DFT results

- Sr2Mg3O5 in Immm, uniaxially strained by -0.8% along [001]: DFT-PBEsol theoretical smallest valence-to-conduction band gap at the same k-point 1.865 eV
- TiHfTaGe6 in P2, at 1.5 GPa: r2SCAN+rVV10 DOS near EF (about ±0.2 eV) 0.281 states/eV per atom
- HgZn4S2Te3 in R3m: MACE-MPA-0 (machine-learned potential) compression modulus 42 GPa
- PbBi2SnO6 in R3: DFT-r2SCAN volume per atom 15.7 A^3/atom
- Y3CuIn2Al3 in P-62m: PET-OMAD-S (machine-learned potential) Voigt–Reuss–Hill shear modulus 42.62 GPa, Hill-averaged Young's modulus 107.1 GPa, elastic constant C11 113.6 GPa, elastic constant C12 49.62 GPa, elastic constant C13 54.72 GPa, elastic constant C33 115.3 GPa
- Mg2AuN in R3m: mBEEF volume per atom 14.1 A^3/atom
- Tl2Ga2Se3Te in R3m, +1.6% (0001) biaxial strain: r2SCAN+D3(BJ)-ATM strain energy 3.664 meV per atom, mean biaxial stress (tension positive) 1.215 GPa
- RbY2TlS4 in P-6m2: DD-r2SCANH theoretical E_gap 3.40 eV
- Ti6InGa in P-6m2: DFT-PBEsol elastic constant C33 238.9 GPa, elastic constant C44 46.75 GPa, Poisson's ratio from the Hill-averaged bulk and shear moduli 0.318, aggregate compressional wave velocity VP 5.683 km s⁻¹, vt (polycrystal) 2.936 km s⁻¹, ΘD (elastic) 383.5 K
- Mg6TiO8 in Fm-3m, +1.5% uniaxial strain along [001]: DFT-r2SCAN theoretical smallest valence-to-conduction band gap at the same k-point 4.169 eV
- SrRuTeO6 in P312: DFT-HSE06 net magnetic moment μ 0.22 μB/atom
- Si6CSn5 in C2: MS2 (remark: doubtful: it includes the strain energy of another functional's geometry) E_form 0.32 eV per atom
- antiperovskite Ca3AuN: optB88-vdW volume per atom 22.3 A^3/atom [measured: volume 22.42 Å³/atom (diffraction)]
- CdHgZnTe3 in Imm2: DFT-PBEsol theoretical smallest valence-to-conduction band gap at the same k-point 0.220 eV
- Sc2SeS in R-3m: DFT (LDA) DOS near EF (about ±0.2 eV) 0.489 states/eV per atom, mean carrier speed at the Fermi energy 4.407 10⁵ m/s, relative energy vs. the R3m polymorph 12.83 meV per atom
- Si5Ge in P21: DFT-r2SCAN ⟨ε∞⟩ 19.77, polarization-averaged long-wavelength refractive index 4.447